First-principles data

1. Ga2Se2Te (R3m): rev-vdW-DF2 near-Fermi-level density of states (DOS, window half-width ≈ 0.2 eV) 0.305 states/eV per atom
2. Cu-Fe compound CuFe (P-6m2): PBE near-Fermi-level density of states (DOS, window half-width ≈ 0.2 eV) 0.785 states/eV per atom, Fermi velocity averaged over the Fermi surface 3.817 10⁵ m/s, spin polarization near EF -31.22 %, maximum atom-resolved spin moment 2.263 μ_B [measured: Fe0.5Cu0.5 (alloy, Fm-3m): ordered moment 2.35 μB (for Fe, low-temperature saturation magnetization)]
3. Au-Bi compound Au5Bi (R32), -0.8% [1-100] uniaxial strain: LDA near-Fermi-level density of states (DOS, window half-width ≈ 0.2 eV) 0.259 states/eV per atom
4. VHfSi2 (vanadium hafnium silicide) (P21/m): PBE+rVV10L near-Fermi-level density of states (DOS, window half-width ≈ 0.2 eV) 0.588 states/eV per atom
5. ZrTi2VSi4 (zirconium titanium vanadium silicide) (Pmmm), shear strain of +1.5% between the [100] and [010] directions: PBEsol near-Fermi-level density of states (DOS, window half-width ≈ 0.2 eV) 0.570 states/eV per atom, elastic strain energy 0.807 meV per atom, shearing stress (τ) 1.176 GPa
6. Au-In compound AuIn3 (P63/mmc), with the lattice vectors of NiIn3: PBEsol (remark: doubtful) near-Fermi-level density of states (DOS, window half-width ≈ 0.2 eV) 0.406 states/eV per atom
7. B2 ruthenium aluminide (Pm-3m): r²SCAN+rVV10 near-Fermi-level density of states (DOS, window half-width ≈ 0.2 eV) 0.755 states/eV per atom, Fermi velocity averaged over the Fermi surface 5.826 10⁵ m/s
8. molybdenum (Mo), P = 2 GPa: PBE near-Fermi-level density of states (DOS, window half-width ≈ 0.2 eV) 0.622 states/eV per atom, Fermi velocity averaged over the Fermi surface 7.910 10⁵ m/s
9. Sb2Te (P4/nmm): r²SCAN+rVV10 near-Fermi-level density of states (DOS, window half-width ≈ 0.2 eV) 0.449 states/eV per atom
10. Nb4AsP3 (C2), +2.4% biaxial strain in the (001) plane: LDA near-Fermi-level density of states (DOS, window half-width ≈ 0.2 eV) 0.163 states/eV per atom
11. Hf2TiVN4 (hafnium titanium vanadium nitride) (P4mm), P = 4 GPa: AM05 near-Fermi-level density of states (DOS, window half-width ≈ 0.2 eV) 0.492 states/eV per atom
12. antiperovskite Mn3AlN (Pm-3m): PBEsol near-Fermi-level density of states (DOS, window half-width ≈ 0.2 eV) 0.630 states/eV per atom, spin polarization near EF -27.95 %, maximum atom-resolved spin moment 0.851 μ_B
13. FeCr2Se4 (iron chromium selenide) (C2/m), ε_biax = +3% in the (010) plane: PBEsol near-Fermi-level density of states (DOS, window half-width ≈ 0.2 eV) 0.981 states/eV per atom
14. HfZrN2 (hafnium zirconium nitride) (P-6m2): r²SCAN+rVV10 near-Fermi-level density of states (DOS, window half-width ≈ 0.2 eV) 0.254 states/eV per atom, Fermi velocity averaged over the Fermi surface 6.085 10⁵ m/s
15. orthorhombic nickel germanide, ε_biax = +0.75% in the (001) plane: AM05 near-Fermi-level density of states (DOS, window half-width ≈ 0.2 eV) 0.297 states/eV per atom
16. Ni3Sn (Fm-3m): PBEsol near-Fermi-level density of states (DOS, window half-width ≈ 0.2 eV) 0.732 states/eV per atom, Fermi velocity averaged over the Fermi surface 4.529 10⁵ m/s
17. Mo-Ti-Ni-Al compound MoTiNiAl6 (P2), P = 7.5 GPa: r2SCAN near-Fermi-level density of states (DOS, window half-width ≈ 0.2 eV) 0.479 states/eV per atom
18. Ni3Pd (P-6m2): WC near-Fermi-level density of states (DOS, window half-width ≈ 0.2 eV) 2.124 states/eV per atom, Fermi velocity averaged over the Fermi surface 1.885 10⁵ m/s, spin polarization near EF -81.47 %, maximum atom-resolved spin moment 0.755 μ_B
19. Ru-Co-Ni compound RuCoNi2 (Cc), -1.2% [100] uniaxial strain: r2SCAN near-Fermi-level density of states (DOS, window half-width ≈ 0.2 eV) 1.058 states/eV per atom, spin polarization near EF -40.30 %, maximum atom-resolved spin moment 1.975 μ_B
20. Nb2SSe2Te (P3m1), ε_biax = +0.5% in the (0001) plane: PBE+D3(BJ) near-Fermi-level density of states (DOS, window half-width ≈ 0.2 eV) 0.962 states/eV per atom, elastic strain energy 0.439 meV per atom, avg. in-plane stress (+ = tension) 0.874 GPa
21. rock-salt LuS (Fm-3m): revPBE near-Fermi-level density of states (DOS, window half-width ≈ 0.2 eV) 0.431 states/eV per atom, Fermi velocity averaged over the Fermi surface 8.947 10⁵ m/s
22. Li2PbSn (P4/mmm), +3% uniaxial strain along [110], other dimensions held: PBE (remark: doubtful: the k-mesh, or the interpolation on it, may be too coarse) near-Fermi-level density of states (DOS, window half-width ≈ 0.2 eV) 0.398 states/eV per atom, Fermi velocity averaged over the Fermi surface 9.878 10⁵ m/s
23. TaNbN2 (tantalum niobium nitride) (Imm2): SCAN near-Fermi-level density of states (DOS, window half-width ≈ 0.2 eV) 0.049 states/eV per atom
24. HfNbC2 (hafnium niobium carbide) (P4/mmm): PBEsol near-Fermi-level density of states (DOS, window half-width ≈ 0.2 eV) 0.298 states/eV per atom, Fermi velocity averaged over the Fermi surface 7.011 10⁵ m/s, Hill shear modulus 210.9 GPa, VRH Young's modulus 508.3 GPa, elastic tensor component C11 552.9 GPa, elastic tensor component C12 192.8 GPa